Simulation summary

Calculations on sphalerite (SZn) (+0.8% biaxial strain parallel to (110)) with r2SCAN meta-GGA (remark: without LO-TO splitting) yield a top zone-centre optical mode of 269 cm-1. Experimentally, unstrained SZn (F-43m) has a highest zone-centre phonon of 278 cm⁻¹ (at 16 K, by Raman scattering).
Calculations on Mg2CoPtCu4 (space group I4/mmm) with DFT (PBEsol) (remark: not the ground state; without LO-TO splitting) yield a top zone-centre optical mode of 346 cm-1.
With DFT (PBEsol), we obtain for delafossite CuO2Y (space group R-3m, #166) (+1% biaxial strain parallel to (11-20)) (remark: without LO-TO splitting) a top zone-centre optical mode of 659 cm-1.
With MACE-MPA-0 (machine-learned potential), we obtain for the Mg-Zr-Zn compound Mg2Zr2Zn (space group I4/mmm, #139) (remark: without LO-TO splitting) a top zone-centre optical mode of 218 cm-1.
With SevenNet-l3i5 (machine-learned potential), we obtain for CdInNO (space group Pmc2_1, #26) (constrained to the ZnInNO lattice) (remark: without LO-TO splitting) a top zone-centre optical mode of 632 cm-1.
Calculations on Mg2YPt2 (space group I4/mmm) with DFT-LDA (remark: without LO-TO splitting) yield a top zone-centre optical mode of 377 cm-1.
Calculations on the Sr-Zr-Au compound SrZrAu2 (space group P4/mmm, #123) with HSE06 hybrid DFT (remark: without LO-TO splitting) yield a top zone-centre optical mode of 150 cm-1.
With DFT (PBEsol), we obtain for rubidium tin chloride (Rb2SnCl6) (space group P-3m1, #164) (remark: without LO-TO splitting) a top zone-centre optical mode of 296 cm-1. Measurements on Rb2SnCl6 (Fm-3m) find a highest zone-centre phonon of 318 cm⁻¹ (at room temperature, by Raman spectroscopy, on small crystals).
Calculations on kesterite AgCuS4SnZn with PET-MAD-S 1.6 (machine-learned potential) (remark: without LO-TO splitting) yield a top zone-centre optical mode of 314 cm-1.
Calculations on delafossite AlCuO2 (space group R-3m, #166) (+1% [0001] uniaxial strain) with r2SCAN meta-GGA (remark: without LO-TO splitting) yield a top zone-centre optical mode of 761 cm-1. Experiment gives unstrained AlCuO2 (delafossite, R-3m) a highest zone-centre phonon of 767 cm⁻¹ (powder, Raman spectroscopy).
With r2SCAN meta-GGA, we obtain for In2SbAs (space group P3m1) (remark: without LO-TO splitting) a top zone-centre optical mode of 204 cm-1.
With DFT (PBEsol), we obtain for hafnium nickel silicide (HfNi2Si3) (space group P-4m2, #115) (remark: without LO-TO splitting) a top zone-centre optical mode of 366 cm-1.
Calculations on titanium niobium vanadium nitride (TiNbV2N4) (space group P3m1, #156) with PET-OMat-S (machine-learned potential) (remark: without LO-TO splitting) yield a top zone-centre optical mode of 695 cm-1.
Calculations on AlNbMo4 (space group P-3m1) with HSE06 hybrid DFT (remark: without LO-TO splitting) yield a top zone-centre optical mode of 385 cm-1.
With DFT (PBEsol), we obtain for ordered CsAcSe0.5S1.5 (space group Pm, #6) (-0.8% [100] uniaxial strain) (remark: without LO-TO splitting) a top zone-centre optical mode of 227 cm-1.
Calculations on hafnium gold zinc nitride (Hf4AuZnN2) (space group P-6m2, #187) with DFT (PBEsol) (remark: without LO-TO splitting) yield a top zone-centre optical mode of 537 cm-1.
Calculations on YScAu2Ge2 (space group P3m1) with r2SCAN meta-GGA (remark: without LO-TO splitting) yield a top zone-centre optical mode of 233 cm-1.
Calculations on BaLaCoO4 (space group I4mm) with MACE-MPA-0 (machine-learned potential) (remark: without LO-TO splitting) yield a top zone-centre optical mode of 419 cm-1.
With PET-OMat-S (machine-learned potential), we obtain for zirconium copper silicide (ZrCu2Si2) (space group I4/mmm, #139) (remark: without LO-TO splitting) a top zone-centre optical mode of 509 cm-1.
Calculations on CsKNaSb (space group P-3m1) with DFT (PBEsol) (remark: without LO-TO splitting) yield a top zone-centre optical mode of 145 cm-1.
Calculations on Mg4SnSiO8 (space group F-43m) with DFT (PBEsol) (remark: without LO-TO splitting) yield a top zone-centre optical mode of 777 cm-1.
Calculations on AsB5N3P (space group Imm2, #44) with r2SCAN meta-GGA (remark: without LO-TO splitting) yield a top zone-centre optical mode of 1039 cm-1.
Calculations on barium hafnium selenide (BaHfSe3) (space group P-1, #2) with r2SCAN meta-GGA (remark: without LO-TO splitting) yield a top zone-centre optical mode of 229 cm-1.
Calculations on the In-Sn compound In7Sn2 (space group P-31m, #162) (+0.8% biaxial strain parallel to (11-20)) with DFT (PBEsol) (remark: without LO-TO splitting) yield a top zone-centre optical mode of 101 cm-1.
Calculations on the Cu-Zn-Sn compound Cu4ZnSn (space group F-43m, #216) with DFT (PBEsol) (remark: without LO-TO splitting) yield a top zone-centre optical mode of 339 cm-1.
With r2SCAN meta-GGA, we obtain for As3B5In2N4 (space group Cm, #8) (remark: without LO-TO splitting) a top zone-centre optical mode of 1202 cm-1.
With DFT (PBEsol), we obtain for lucabindiite (As4ClKO6) (remark: without LO-TO splitting) a top zone-centre optical mode of 795 cm-1.
Calculations on Cl2HfI4K2 (space group C2/m, #12) (+1.2% [001] uniaxial strain) with DFT (PBEsol) (remark: without LO-TO splitting) yield a top zone-centre optical mode of 292 cm-1.
With r2SCAN meta-GGA, we obtain for Al4N3P (space group P3m1, #156) (at 12 GPa) (remark: without LO-TO splitting) a top zone-centre optical mode of 831 cm-1.
Calculations on Zr3S2Se4 (space group R3) with HSE06+D3 (remark: without LO-TO splitting) yield a top zone-centre optical mode of 313 cm-1.
With DFT (PBEsol), we obtain for BaSrSc4S4Se4 (space group C222) (at 4 GPa) (remark: without LO-TO splitting) a top zone-centre optical mode of 402 cm-1.
With GFN1-xTB (tight binding), we obtain for zinc-blende AsB (remark: without LO-TO splitting) a top zone-centre optical mode of 703 cm-1. As measured, it has a highest zone-centre phonon of 698 cm⁻¹ (zinc blende, single crystal, 294 K, Raman spectroscopy).